Computed values

wurtzite CdS (P6_3mc) by DFT-r2SCAN → Voigt–Reuss–Hill shear modulus 16.79 GPa, polycrystalline Young's modulus (Hill) 46.14 GPa, elastic stiffness c11 84.65 GPa, elastic stiffness c12 52.53 GPa, elastic stiffness c13 45.07 GPa [experiment: shear modulus 15 GPa, Young's modulus 42 GPa, C11 90.7 GPa, C12 53.2 GPa, C13 47.9 GPa]
SrZnAl2As (P3m1) by AM05 → V/N 23 Å^3/atom
ordered Ga0.5Al0.5As (Cm) by DFT (LDA) → unit-cell edge length a 20.57 Å, b 3.962 Å, unit cell dimension c 6.521 Å, D_calc 4.624 g cm⁻³, mean nearest-neighbour distance 2.427 Å, conventional unit-cell parameter β 90.00 °
ordered Ca0.5Sr0.5O2 (C2/m) by DFT-PBEsol → formation energy per atom -2.0 eV per atom
TiNbSi4 (Amm2) by DFT-r2SCAN (remark: doubtful: it includes the strain energy of another functional's geometry) → formation energy per atom -0.5 eV per atom
sulvanite Cu3NbS4 (P-43m) by DFT-PBEsol → V/N 20 Å^3/atom [experiment: volume 20.80 Å³/atom (294 K, diffraction)]
LuDyFe4 (F-43m), -2.4% biaxial strain parallel to (001) by MACE-MPA-0 (machine-learned potential) → V/N 15 Å^3/atom
Cs4Sb3Cl3 (Cm) by DFT-PBEsol → mean first-shell distance at the Sb site 2.800 Å
Pb3ZrO5 (I4/mcm) by RPBE+U → electron effective mass m* 0.83 mₑ
W2Mg3 (Fmmm) by WC → DOS within ~0.2 eV of EF 0.481 states/eV per atom
Ag2TaNbO6 (R3), on the lattice of Na2TaNbO6 by HSE06@PBE → calculated E_gap 3.6 eV
GeSiO4 (Cc), -1% biaxial strain in the (100) plane by rigid-ion Morse (force field) → V/N 15 Å^3/atom
Sn2Sb2Te5 (R3m), (0001) plane strained biaxially by +2%, remaining dimensions unchanged by r²SCAN+rVV10 → E_strained − E_unstrained 7.144 meV atom⁻¹, average in-plane stress (tensile positive) 1.649 GPa
ordered In0.5Ga0.5S (P-6m2) by optB88-vdW → calculated E_gap 0.7 eV
ordered TiSi0.875Ge0.125 (Fmmm) by PW91 → DOS within ~0.4 eV of EF 0.598 states/eV per atom
ordered In0.5Al0.5N (Pna2_1) by AM05 (remark: doubtful: it includes the strain energy of another functional's geometry) → formation energy per atom -0.6 eV per atom
SiSn (Fm-3m) by DFT-PBE → formation energy per atom 0.4 eV per atom
AlAsO4 (P3121), +3% biaxial strain in the (0001) plane by DFT-PBE → calculated E_gap 3.8 eV
InNaO (P4/mmm), +2.25% biaxial strain in the (110) plane, other dimensions held by DFT-PBE → DOS within ~0.2 eV of EF 0.223 states/eV per atom, E_strained − E_unstrained 7.851 meV atom⁻¹, average in-plane stress (tensile positive) 3.084 GPa
TiTaMo (Imma), +1.8% shear strain between [100] and [001] by DFT-PBEsol → mean nearest-neighbour distance 2.703 Å, distance from titanium to the closest atom in its first coordination shell 2.577 Å, distance from titanium to the furthest atom in its first coordination sphere 2.660 Å
perovskite-type ErRh3C by DFT-r2SCAN (remark: without LO-TO splitting) → maximum zone-center phonon frequency (no LO-TO splitting) 332 cm^-1
WMoIrPt (Pmm2) by DFT-PBE → lowest optical-branch frequency at the BZ center (negative for an imaginary mode) 104.0 cm^-1
Hf5NbN6 (P-3m1) by DFT-PBEsol → calculated E_gap 0.0 eV
WIn2B2 (Imm2) by DFT-PBEsol → distance from boron to the furthest atom in its first coordination sphere 1.718 Å